{"compound": "BiTaS4", "space_group": "Pnna", "method": "PBEsol", "heat of formation [eV atom⁻¹]": -0.54}
{"compound": "Ga2Rh3Ca", "space_group": "P6/mmm, #191", "method": "r2SCAN", "heat of formation [eV atom⁻¹]": -0.70}
{"compound": "AgTi", "space_group": "R-3m, #166", "method": "RPA@PBEsol", "remark": "doubtful: it includes the strain energy of another functional's geometry", "heat of formation [eV atom⁻¹]": 0.17, "expt.": "AgTi (P4/nmm): formation enthalpy = -3.199 kJ/mol (powder, direct synthesis calorimetry)"}
{"compound": "YInIr2O7", "space_group": "Imma", "method": "r2SCAN+rVV10", "heat of formation [eV atom⁻¹]": -1.86}
{"compound": "Pd2Ni2GeTi", "space_group": "P4mm, #99", "method": "BEEF-vdW", "heat of formation [eV atom⁻¹]": -0.35}
{"compound": "AgNi4La", "space_group": "F-43m, #216", "method": "SCAN", "remark": "doubtful: it includes the strain energy of another functional's geometry", "heat of formation [eV atom⁻¹]": -0.12}
{"compound": "Ir2RuSi2", "space_group": "P-3m1, #164", "method": "LDA", "heat of formation [eV atom⁻¹]": -0.55}
{"compound": "Co3Fe4Mn", "space_group": "Pmm2, #25", "method": "r2SCAN", "remark": "doubtful: it includes the strain energy of another functional's geometry", "heat of formation [eV atom⁻¹]": 0.30}